Simulation summary

| compound | space group | experiment | method | result |
|---|---|---|---|---|
| GaP (dopant: Be, dopant density: 6×10¹⁵/cm³, applied strain: +0.6%) | - | - | effective-mass theory with HSE06 parameters and dopant level, in ionisation statistics | impurity freeze-out temperature 103 K |
| AsNiRh | P4/nmm, tetragonal | volume 12.93 Å³/atom (diffraction) | r2SCAN | mean atomic volume 13 A^3/atom |